ordered Ga$_{0.375}$Al$_{0.625}$P (R3m), neutral Ga vacancy (site 1 of 3), 48-atom cell, from the pure elements by PBEsol → formation energy 4.52 eV
Ga1 Hg1 Sb1 Te1 (R3m), (11$\bar{2}$0) slab, 11.1 Å film by N12-SX → calculated smallest direct gap 1.213 eV
Pt6Cu5Sb (Immm), (001) surface, 11.9 Å film by PBEsol → density of states within about 0.2 eV of the Fermi level 0.478 states/eV per atom
Cu1 Sb1 Sn1 (F$\bar{4}$3m), (110) slab, 6.9 Å film by HSE06 → calculated band gap 0.00 eV
Al2 Ni1, film, in (100) orientation,, about 8 Å thick ({100} on the underlying tetragonal axes), with Si for the outermost Al by PBEsol → mean distance to the nearest neighbour 2.431 Å, height between the outermost atoms 5.978 Å, distance from a replaced site to the nearest atom of the rest of the film 2.534 Å
As1 Cu1 Ga2 Se2 (Cmc2$_1$), (010) slab, 10.3 Å film by HSEsol → calculated band gap 1.60 eV
Ca1 Mg1 Pd1, film, in (100) orientation,, about 14 Å thick, with Cd for the outermost Mg by HSE06 → work function 3.80 eV
Al4 As1 Ga3 P6 (R3m), neutral Al vacancy (site 4 of 4), 42-atom cell by HSE06 → calculated widest gap near the Fermi level 0.934 eV, calculated gap between filled and empty levels 0.000 eV, net spin moment of the cell 3 μB, largest spin moment on one atom 0.405 μB
Al2 Ni1 Ru2 (I4mm), (110) slab, 6.2 Å film by HSE06 (remark: doubtful: it includes the strain energy of another functional's geometry) → surface energy 2.11 J/m²
monoclinic wolframite ScNbO$_4$, Re substituting for Nb, 25% Re by LDA → calculated widest gap near the Fermi level 2.262 eV, calculated gap between filled and empty levels 0.088 eV [experiment: undoped ScNbO4 (monoclinic wolframite-type, P2/c): band gap 4.8 eV (powder, UV-vis diffuse reflectance)]
In2 Lu6 O5 S7 (P1) by r2SCAN → mean electron effective mass 0.57 electron masses
As1 Fe3 (P6$_3$/mmc), (0001) slab, 4.2 Å film by HSE03 → calculated band gap 0.00 eV
As3 Be4 K1 (P4/mmm), neutral K vacancy, 32-atom cell, from the pure elements by PBEsol → formation energy 1.88 eV
ZrV2O7 (Pa-3), Lu substituting for Zr, 1 in 4 by MS0 (remark: doubtful: it includes the strain energy of another functional's geometry) → substitution energy 2.77 eV
Ag3 Au2 Y3 (P$\bar{6}$2m), (10$\bar{1}$0) slab, 6.4 Å film by r2SCAN → surface energy 1.38 J/m²
Co1 Fe1 Si1 (Pnma), Ga substituting for Si, 25% Ga by HSE06 → density of states within about 0.4 eV of the Fermi level 0.208 states/eV per atom, spin polarisation near the Fermi level -5.39 %, net spin moment of the cell 17.43 μB, largest spin moment on one atom 3.192 μB
Sn1 Te5 Tl2 (Fmmm), neutral Tl on the Te site (site 2 of 4), 32-atom cell, from the pure elements by PBEsol (remark: doubtful) → formation energy 0.12 eV
Co1 Ti2, film, in (001) orientation,, about 10 Å thick ({100} on the underlying cubic axes), with V for the outermost Ti by r2SCAN → net magnetic moment 0.96 μB per atom
stannite Cu$_2$HgSiTe$_4$ by optB88-vdW → calculated gap between filled and empty levels 0.017 eV
Nb1 Sn1 Ti1 Zn1 (Pmmm), neutral Sn on the Ti site, 32-atom cell by BEEF-vdW → density of states within about 0.4 eV of the Fermi level 0.542 states/eV per atom
rhombohedral LaCuO$_3$, Bi substituting for Cu, 1 in 8 by r2SCAN → lattice constant a 5.573 Å, lattice constant c 13.38 Å, mean distance from the doped site to its 6 nearest neighbours 2.085 Å, change in volume per atom 4.682 %
MoAl5 (P6322), W substituting for Mo, 1 in 6 by MS-B86bl → density of states within about 0.4 eV of the Fermi level 0.191 states/eV per atom
Cu1 F6 Mg1 Na1 (P312), neutral H at an interstitial site, 27-atom cell, from the pure elements by SevenNet-l3i5 (machine-learned potential) → formation energy -2.08 eV
MgRh2Zn2 (P4/mbm) by PET-OMat-S (machine-learned potential) → shear modulus (Hill average) 48.99 GPa, Young's modulus (Hill average) 130.7 GPa, elastic constant C11 169.3 GPa, elastic constant C12 115.6 GPa, elastic constant C13 100.7 GPa, elastic constant C33 212.7 GPa